DFT results

At the r2SCAN meta-GGA level, γ-CuTi-type TiAg (sheared by +3.6% between the [100] and [001] axes) (remark: without LO-TO splitting) shows a highest zone-center phonon frequency of 303 cm⁻¹.
According to HSEsol, intermetallic CrPdFe2Ni2 (space group Imm2, No. 44) (remark: not the ground state) has a volume of 12.8 Å³ per atom.
At the r2SCAN meta-GGA level, BN (space group F-43m, No. 216) (sheared by +4.5% between the [110] and [001] axes) shows a lowest optical phonon at the zone centre (negative if imaginary) of 973.7 cm⁻¹.
At the HSE06 hybrid DFT level, Mg3ZnO4 (space group C2/m) shows a computed smallest direct gap of 5.632 eV.
According to r2SCAN meta-GGA, SrIr2As2 (space group I4/mmm) (on the lattice of SrNi2As2) has a resistivity times mean free path, ρλ (along c) of 14.55 10⁻¹⁶ Ω m².
At the DFT (PBEsol) level, intermetallic Ti2Ni (space group I4/mmm, No. 139) shows a density of states within about 0.2 eV of the Fermi level of 0.757 states/eV per atom and a mean Fermi velocity of 3.376 10⁵ m/s.
At the r2SCAN meta-GGA level, the gallium aluminum nitride Ga3AlN4 (space group P-43m, No. 215) (remark: without LO-TO splitting) shows a highest zone-center phonon frequency of 712 cm⁻¹.
At the r2SCAN meta-GGA level, K3AlGa2Sb3H3 (space group Cm) shows a mean electron effective mass of 0.12 electron masses.
According to PET-OMat-S (machine-learned potential), In3GaSeS3 (space group Pm, No. 6) (-2% equibiaxial strain in (001)) has an energy relative to the unstrained cell of 2.382 meV/atom and a mean in-plane stress, positive in tension of -0.720 GPa.
According to EAM (force field), intermetallic CoAl5 (space group Pmmm, No. 47) has a shear modulus (Hill average) of 37.10 GPa, a Young's modulus (Hill average) of 97.29 GPa, a Poisson's ratio (Hill average) of 0.311, a longitudinal speed of sound in a polycrystal of 6.282 km/s, a transverse speed of sound in a polycrystal of 3.289 km/s and an elastic Debye temperature of 438.0 K.
According to WC, Te (space group R-3, No. 148) (external pressure of 1.5 GPa) (remark: without LO-TO splitting) has a highest zone-center phonon frequency of 129 cm⁻¹. Measurements on Te (hexagonal (trigonal) tellurium, P3121) at ambient pressure find a highest zone-centre phonon of 141.1 cm⁻¹ (Raman).
At the DFT (PBEsol) level, TiSiO4 (space group I-4, No. 82) (+2% equibiaxial strain in (001)) shows a volume of 20.8 Å³ per atom.
At the HSE03 level, TaMoB2 (space group Amm2) shows a density of states within about 0.2 eV of the Fermi level of 0.326 states/eV per atom and a mean Fermi velocity of 6.596 10⁵ m/s.
According to DFT (PBEsol), Rb2TeCl6 (space group I4/m) has a bulk modulus of 11 GPa.
According to DFT (PBEsol), the hafnium zirconium titanium nitride HfZr2TiN4 (space group Pmm2, No. 25) has an elastic Debye temperature of 653.7 K.
At the DFT (PBEsol) level, PdTe2 (space group P-3m1) (+1% uniaxial strain along [11-20]) (remark: without LO-TO splitting) shows a highest zone-center phonon frequency of 184 cm⁻¹.
According to RS-DDH, CsCu2BiCl6 (space group R-3) (-3% uniaxial strain along [0001], other dimensions held) has a computed band gap of 4.57 eV.
According to PET-MAD-S 1.6 (machine-learned potential), intermetallic ZrIn2Ga (space group I4/mmm, No. 139) has a lowest optical phonon at the zone centre (negative if imaginary) of 85.96 cm⁻¹.
According to r2SCAN meta-GGA, VB (space group Pnma) has a volume of 9.0 Å³ per atom. In the lab, VB (Cmcm) shows a volume of 9.43 Å³/atom (diffraction).
According to DFT-LDA, BaSrZn2SiSn (space group P3m1, No. 156) has a volume of 25.8 Å³ per atom.
At the WC level, the barium strontium silver germanide BaSrAg2Ge6 (space group Amm2, No. 38) shows a volume of 22.0 Å³ per atom.
At the r2SCAN meta-GGA level, intermetallic VZn5 (space group Cmmm, No. 65) shows a density of states within about 0.2 eV of the Fermi level of 0.394 states/eV per atom.
According to rSCAN, intermetallic LiYAuGa (space group F-43m, No. 216) (remark: doubtful) has a mean Fermi velocity of 6.738 10⁵ m/s.
According to OFR2, NbTe (space group P-6m2) has a volume of 21.2 Å³ per atom.
At the HSE06 hybrid DFT level, intermetallic Mg2ScPd3 (space group P4/mmm, No. 123) (under uniaxial strain of +3% in the [110] direction, other dimensions fixed) (remark: without LO-TO splitting) shows a highest zone-center phonon frequency of 305 cm⁻¹.
At the MACE-MPA-0 (machine-learned potential) level, intermetallic SrAg2Au (space group R3m, No. 160) shows a lowest optical phonon at the zone centre (negative if imaginary) of 44.29 cm⁻¹.
At the SevenNet-l3i5 (machine-learned potential) level, Ga2SiSe (space group I-42d, No. 122) (+0.5% equibiaxial strain in (100)) shows a volume of 24.8 Å³ per atom.
According to LAK, CdZn4SeTe4 (space group R3m, No. 160) has a computed band gap of 1.02 eV.
According to MS0, the barium copper silver oxide Ba2CuAgO8 (space group P1, No. 1) has a formation energy of -1.20 eV per atom.
At the HSE06 hybrid DFT level, the lead cadmium tin selenide PbCdSn2Se4 (space group C2/m, No. 12) (remark: without LO-TO splitting) shows a highest zone-center phonon frequency of 153 cm⁻¹.
According to WC, intermetallic NiCuIn4 (space group P4/mmm, No. 123) has a computed band gap of 0.00 eV.
At the DD-RSH-CAM level, RbTaOI4 (space group C2, No. 5) shows a computed band gap of 2.40 eV.